First-principles data

1. PtCuGaCd intermetallic (F-43m): MACE-MPA-0 (machine-learned potential) elastic tensor component C11 102.8 GPa, elastic tensor component C12 118.9 GPa, elastic tensor component C44 -6.72 GPa
2. LaSn2BiO6 (lanthanum tin bismuth oxide) (R-3), keeping the LaSn2TaO6 lattice: r2SCAN average nearest-neighbor distance ⟨dNN⟩ 2.157 angstrom, mean bond length between the Bi site and its 6 nearest neighbours 2.093 angstrom
3. CuScOSe (R-3m): PBEsol atomic volume 14.5 Å³/atom
4. Nb2CoAl4 intermetallic (Cm): HSE06 atomic volume 15.6 Å³/atom
5. Sr2NbN3 (strontium niobium nitride) (C2/c), -1% equibiaxial strain in (001): PBEsol hole effective mass mh* harmonically averaged over directions 1.630 m0, E_strained − E_unstrained 1.785 meV per atom, average of the two in-plane principal stresses (tension taken as positive) -1.552 GPa
6. Pb4SSe2Te (I-42m): PBEsol electron effective mass 0.49 m0
7. barium zirconate (BaZrO3) (R-3): HSE06 elastic tensor component C33 133.9 GPa, elastic tensor component C44 37.45 GPa, Poisson's ratio (Voigt–Reuss–Hill average) 0.323, polycrystalline longitudinal sound velocity 5.411 km s⁻¹, aggregate shear-wave velocity VS 2.764 km s⁻¹, Debye temperature (elastic) 363.6 K [lab value: BaZrO3 (Pm-3m): Poisson's ratio 0.237 (polycrystal, 96% dense, 298 K), Debye temperature 544 K (from elastic constants, ultrasonic pulse echo)]
8. potassium pentasulfide (K2S5) (C2/m): MACE-MPA-0 (machine-learned potential) lowest zone-center optical phonon frequency (negative if imaginary) -221.4 cm-1
9. Ti2Ag5 (I4/mmm), +1.5% uniaxial strain along [100]: r2SCAN N(E) within ~0.2 eV of EF 0.386 states/eV per atom, E_strained − E_unstrained 0.659 meV per atom, tension-positive uniaxial stress 0.994 GPa
10. Mg2AlSi2 (Immm), +0.8% uniaxial strain along [010]: optB88-vdW N(E) within ~0.2 eV of EF 0.358 states/eV per atom
11. CrCo2Ge (chromium cobalt germanide) (P4/mmm), -1.6% equibiaxial strain in (110): r2SCAN N(E) within ~0.2 eV of EF 0.420 states/eV per atom, mean magnitude of the group velocity on the Fermi surface 2.980 10⁵ m/s, near-EF spin polarization 88.50 %, largest on-site spin moment 2.305 μB, E_strained − E_unstrained 5.401 meV per atom, average of the two in-plane principal stresses (tension taken as positive) -4.524 GPa
12. CdTiN2 (cadmium titanium nitride) (I-42d): LDA electron effective mass 0.65 m0